How well do first-principles methods describe podlesnoite (BaCa2(CO3)2F2)?

### Volume
| source | value | notes |
|---|---|---|
| r2SCAN meta-GGA | 13.22 Å³/atom | calculated |
| HSE06 hybrid DFT | 13.45 Å³/atom | calculated |
| r2SCAN+rVV10 | 12.97 Å³/atom | calculated |
| lab | 13.27 Å³/atom | diffraction |

### Density
| source | value | notes |
|---|---|---|
| r2SCAN meta-GGA | 3.63 g/cm³ | calculated |
| HSE06 hybrid DFT | 3.57 g/cm³ | calculated |
| r2SCAN+rVV10 | 3.7 g/cm³ | calculated |
| lab | 3.62 g/cm³ | podlesnoite |
| lab | 3.6 g/cm³ | podlesnoite, calculated from X-ray cell |